First-principles data

Compound; Symmetry; System; Method; Remark; Result; lab value
Li₅TaO₅; C2/m; Hf at the Ta position (HfTa); r2SCAN, against HSE06's band edges; -; "defect's deepest level, from the nearer band edge 1.41 eV; defect's acceptor level, above the valence-band top 1.41 eV; defect's classical barrier to capture 1.22 eV; peak energy of the acceptor's emission 2.59 eV"; -
(100)-oriented Mg₂ZnTe₃ surface; Cmc2₁; -; r2SCAN+rVV10; -; "semilocal ionisation energy 5.92 eV; semilocal electron affinity 3.19 eV"; -
In₂AlN₃; Cmc2₁; Zn at the In position (ZnIn); r2SCAN, against HSE06's band edges; -; "defect's deepest level, from the nearer band edge 0.58 eV; dopant acceptor level above the valence-band top 0.58 eV"; -
Ag₁₆Cu₈PdP₇Se₃₂; P1; -; r2SCAN meta-GGA; -; "shear modulus 13 GPa; Young's modulus 35 GPa"; -
stannite-type Cu₂ZnGeS₄; -; -; HSE06 with spin-orbit coupling where it matters, averaged at 300 K, over all directions; -; mean hole mass in HSE06 0.82 mₑ; -
Ag₈Hg₃Sn₄NbSe₁₆; P1; -; r2SCAN+rVV10; -; calculated band gap 0.1 eV; -
(101̄0)-oriented Li₂Fe₃SbO₈ surface; P6₃mc; -; r2SCAN+U; may be polar; surface energy 1.5 J/m2; -
Pt₃Bi₄Te₂; P2₁; -; r2SCAN+rVV10; -; volume 25 Å³/atom; -
La₂Te₅; Cmcm; -; r2SCAN+D4; -; "shear modulus 24 GPa; Young's modulus 61 GPa"; -
(120)-oriented Mg₂Ru₅B₄ surface; Pbam; -; r2SCAN meta-GGA; -; surface energy 2.4 J/m2; -
Ag2GeTeS2; Cc; -; r2SCAN+rVV10; -; "density 5.55 g/cm³; cohesive energy 3.39 eV/atom"; -
TlInS₂-III; -; -; DD-r2SCANH with spin-orbit coupling; -; calculated band gap 1.0 eV; TlInS2 (layered, C2/c): band gap 2.28 eV (fundamental absorption edge)